wurtzite GaN [P63mc], +0.75% biaxial strain in the (0001) plane; Tersoff (force field); lowest optical phonon at the zone centre (negative if imaginary) 152.8 cm⁻¹
NbP [I41md]; GGA-PBE; elastic constant C44 101.5 GPa; Poisson's ratio (Hill average) 0.262; longitudinal speed of sound in a polycrystal 7.183 km/s; transverse speed of sound in a polycrystal 4.080 km/s; elastic Debye temperature 535.2 K [lab value: C44 109 GPa (tetragonal non-centrosymmetric, single crystal, 77 K, ultrasound pulse-echo)]